{"formula": "TiNbO4", "sg": "I-4m2", "xc": "GGA-PBEsol", "density of states within about 0.2 eV of the Fermi level [states/eV per atom]": 0.630, "spin polarisation near the Fermi level [%]": 51.68, "largest spin moment on one atom [μB]": 0.348}
{"formula": "trigonal W₃MoS₄Se₄", "sg": "#156", "case": "uniaxial strain ∥ [1-100]: -1.2%", "xc": "GFN1-xTB (tight binding)", "remark": "doubtful", "hole mass (harmonic mean over directions) [m_e]": 1.862}
{"formula": "AlB3N3P", "sg": "Cm", "case": "-1% uniaxial strain along [001]", "xc": "PET-OMat-S (machine-learned potential)", "energy relative to the unstrained cell [meV/atom]": 0.859, "uniaxial stress, positive in tension [GPa]": -3.263}
{"formula": "alpha-lithium nitride", "case": "-1% (0001) biaxial strain", "xc": "GGA-PBE", "remark": "doubtful", "lowest optical phonon at the zone centre (negative if imaginary) [cm⁻¹]": -87.31, "mean electronic relative permittivity": 5.881, "long-wavelength refractive index (mean over directions)": 2.425, "lab value": "unstrained Li3N (P6/mmm): refractive index 2.12 (at 589 nm, only one index listed)"}
{"formula": "rhombohedral LaYAl₂O₆", "sg": "#155", "xc": "SevenNet-l3i5+D3(BJ) (machine-learned potential)", "formation energy [eV/atom]": -3.40}
{"formula": "2H-WS2", "sg": "P63/mmc", "case": "+3% biaxial strain in the (0001) plane", "xc": "LDA (VWN)", "hole mass (harmonic mean over directions) [m_e]": 0.595, "lab value": "WS2 (single layer, P63/mmc): hole mass 0.39 m_e (monolayer, film, 300 K, parabolic fit of ARPES bands)"}
{"formula": "monoclinic W₅Ge₄Si₆", "sg": "#8", "case": "-2% (001) biaxial strain", "xc": "GGA-PBEsol", "remark": "doubtful", "energy relative to the unstrained cell [meV/atom]": 18.99}
{"formula": "fluorite-type lutetium dihydride", "sg": "#225", "case": "-3% (001) biaxial strain", "xc": "r²SCAN", "volume [Å³/atom]": 10.1, "lab value": "unstrained LuH2 (Fm-3m): volume 10.62 Å³/atom (diffraction)"}
{"formula": "BiNbTe4", "sg": "P21/m", "case": "at 1 GPa", "xc": "PBE+D3(BJ)", "density of states within about 0.4 eV of the Fermi level [states/eV per atom]": 0.585}
{"formula": "β-manganese pyrovanadate", "sg": "#12", "case": "uniaxial strain ∥ [010]: -1.2%", "xc": "vdW-DF", "magnetic moment [μB/atom]": 0.91}
{"formula": "La2Se2HI", "sg": "Pmm2", "case": "+2% biaxial strain in the (100) plane, other dimensions held", "xc": "PET-OMat-S (machine-learned potential)", "energy relative to the unstrained cell [meV/atom]": 3.345, "mean in-plane stress, positive in tension [GPa]": 0.847}
{"formula": "NaSbS2", "sg": "R-3m", "xc": "GGA-PBEsol", "bulk modulus [GPa]": 47}
{"formula": "cubic cesium hexafluorogermanate", "sg": "#225", "xc": "BLYP", "electron effective mass [m_e]": 0.65}
{"formula": "WMo₃O₁₂", "case": "2D slab, +2% in-plane uniaxial strain perpendicular to the shortest lattice vector, other dimensions fixed", "xc": "r²SCAN", "remark": "doubtful", "electron affinity [eV]": 7.99}
{"formula": "rhombohedral Ag₄STe", "sg": "#166", "xc": "LDA+SOC", "remark": "doubtful: it includes the strain energy of another functional's geometry", "formation energy [eV/atom]": 0.09}
{"formula": "tetragonal gallium phosphate", "sg": "#82", "xc": "MACE-MPA-0 (machine-learned potential)", "elastic constant C44 [GPa]": 20.80, "Poisson's ratio (Hill average)": 0.163, "longitudinal speed of sound in a polycrystal [km/s]": 4.254, "transverse speed of sound in a polycrystal [km/s]": 2.699, "elastic Debye temperature [K]": 350.5}
{"formula": "orthorhombic V₂SiGe", "sg": "#47", "xc": "GGA-PBE", "volume [Å³/atom]": 13.8}
{"formula": "Ta", "sg": "Im-3m", "case": "at 2 GPa", "xc": "spline MEAM (force field)", "volume [Å³/atom]": 18.2, "lab value": "Ta (Im-3m) at ambient pressure: volume 18.06 Å³/atom (diffraction)"}
{"formula": "BaSrHfSnO6", "sg": "P4/n", "xc": "GGA-PBE", "highest zone-centre vibration of the computed cell [cm⁻¹]": 763.3, "energy relative to the I-4 order [meV/atom]": -1.239}
{"formula": "InB2P2As", "sg": "I-4m2", "xc": "GGA-PBEsol", "formation energy [eV/atom]": 0.04}
{"formula": "RuFeAl2", "sg": "P4/mmm", "xc": "GGA-PBE", "remark": "doubtful", "largest spin moment on one atom [μB]": 0.873}
{"formula": "monoclinic Hg₅S₃Se₂", "sg": "#8", "xc": "PET-OMat-S (machine-learned potential)", "formation energy [eV/atom]": -0.15}
{"formula": "cubic TiMoCo₂", "sg": "#225", "xc": "PET-OMat-S (machine-learned potential)", "volume [Å³/atom]": 13.5}
{"formula": "rhombohedral Cr₃AsO₇", "sg": "#160", "xc": "PBE+U", "volume [Å³/atom]": 12.7}
{"formula": "PtIr2NiSi4", "sg": "Pm", "xc": "MACE-MPA-0 (machine-learned potential)", "remark": "without LO-TO splitting", "highest zone-center phonon [cm-1]": 422}
{"formula": "hexagonal Sc₂GaAlO₆", "sg": "#187", "xc": "r²SCAN", "electron effective mass [m_e]": 0.59}
{"formula": "manganese(II) iodide", "case": "2D slab, uniaxial ε = -2% along the shortest lattice translation", "xc": "GGA-PBE", "hole mass (harmonic mean over directions) [m_e]": 0.534, "largest spin moment on one atom [μB]": 4.196}
{"formula": "NbN", "sg": "Fm-3m", "case": "at 10 GPa", "xc": "optB88-vdW", "volume [Å³/atom]": 10.6, "lab value": "NbN (Fm-3m) at ambient pressure: volume 10.57 Å³/atom (diffraction)"}
{"formula": "tungsten", "xc": "GGA-PBEsol", "elastic constant C44 [GPa]": 152.0, "Poisson's ratio (Hill average)": 0.291, "longitudinal speed of sound in a polycrystal [km/s]": 5.259, "transverse speed of sound in a polycrystal [km/s]": 2.855, "elastic Debye temperature [K]": 378.8, "lab value": "C44 152 GPa (single crystal, 298 K), Poisson's ratio 0.28 (bulk), longitudinal speed of sound 5.216 km/s (297 K, isotropic average from single-crystal elastic constants), transverse speed of sound 2.88 km/s, Debye temperature 384 K (bcc, 0 K, from elastic constants)"}
{"formula": "rhombohedral Mg₂PI", "sg": "#160", "xc": "PBE+D3(BJ)", "volume [Å³/atom]": 29.0}
{"formula": "trigonal zinc silicon nitride", "sg": "#156", "case": "under an applied pressure of 6 GPa", "xc": "MACE-MPA-0 (machine-learned potential)", "volume [Å³/atom]": 10.5}
{"formula": "monoclinic BiSbS₃", "sg": "#8", "xc": "PBE+D3(BJ)", "volume [Å³/atom]": 24.2}